[the study of doping limits (r²SCAN, against HSE06's band edges)] AcBi3S6 (P21/m): upper limit of the Fermi level under n-type doping, measured down from the CBM = 0.27 eV
[r²SCAN+U] Sr₂₃Ni₂₄CrO₇₂ (P1) (remark: the magnetic order is undecided): total magnetic moment per atom = 0.03 Bohr magnetons per atom
[the study of a defect in HSE06 (with r²SCAN+rVV10's lattice and size correction)] ZrMo2O8 (C2/m), W on Zr's site: donor level below the CBM (HSE06) = 0.96 eV, HSE06 defect acceptor level above the VBM = 3.90 eV, HSE06 depth of the defect's deepest level from the nearer band edge = 1.33 eV
[HSE06 with spin-orbit coupling where it matters, at 300 K] Mg₂Ge₃O₈ (P6₃mc): HSE06 electron DOS mass = 0.34 mₑ
[r2SCAN] YFe₂Al (P6₃/mmc): formation energy per atom = -0.19 eV atom⁻¹
[r²SCANh] ordered CdTe₀.₈Se₀.₂ (P3m1): calculated smallest direct gap = 1.28 eV, calculated band gap with SOC = 1.01 eV, theoretical density = 5.66 g/cm³, formation energy ΔE_cp relative to the most competing phases = 15 meV/atom [experimental value: CdTe0.8Se0.2 (alloy, F-43m): band gap = 1.43 eV (photoluminescence)]
[r2SCAN] V5Mo4Al (P4/mmm): rigidity modulus = 75 GPa, elastic modulus = 200 GPa
[r²SCAN+rVV10] ZrPt₆Sn (P4/mmm), (111) facet: E_surf = 2.23 J/m²